{"compound": "PtSc2Te2", "space_group": "P-3m1", "method": "r2SCAN", "average volume per atom [Å³/atom]": 28.4}
{"compound": "Zr3Pt3Sb4", "space_group": "I-43d", "method": "r2SCAN", "average volume per atom [Å³/atom]": 21.1}
{"compound": "Na2Si2O5", "space_group": "Pbam", "experimental value": "Na2Si2O5 (P21/c): volume 13.09 Å³/atom (diffraction)", "method": "r2SCAN", "average volume per atom [Å³/atom]": 12.6}
{"compound": "Ba3Th20P24", "space_group": "P-3m1", "method": "r2SCAN", "average volume per atom [Å³/atom]": 27.3}